First-principles data

Rb3Na2SiP3 (Cmce, orthorhombic) was studied in LAK, where its calculated band gap equals 1.64 eV.
MgMo2Se7 (P1, triclinic) was studied in r2SCAN+rVV10, where its calculated band gap equals 0.50 eV.
Within r2SCAN meta-GGA, NaZn2 (Fd-3m, cubic) is found to have a calculated band gap of 0.00 eV.
Within r2SCAN+rVV10, LiFeSe2 (I-42d, tetragonal) is found to have a calculated band gap of 1.10 eV.
BaPtS3 (Pnma, orthorhombic) was studied in r2SCAN meta-GGA, where its calculated band gap equals 0.84 eV.
Within HSE06 hybrid DFT, Cd2AuGaS4 (I-42m, tetragonal) is found to have a calculated band gap of 1.43 eV.
bismuth orthoniobate (P-1, triclinic) was studied in HSE06 hybrid DFT, where its calculated band gap equals 3.85 eV. Experiment gives it a band gap of 3.36 eV (powder, diffuse reflectance).
Within HSE06 hybrid DFT, PO2 (P21/m, monoclinic) is found to have a calculated band gap of 5.72 eV.
Within r2SCAN meta-GGA, Ti4C (R3m, rhombohedral) is found to have a calculated band gap of 0.00 eV.
Within r2SCAN meta-GGA, Hf3O5 (P21, monoclinic) is found to have a calculated band gap of 0.11 eV.
Within HSE06+D3, GeSb2Se5 (P21/c, monoclinic) is found to have a calculated band gap of 0.70 eV.
Within r2SCAN meta-GGA, Au3IrOF4 (Cmmm, orthorhombic) is found to have a calculated band gap of 0.00 eV.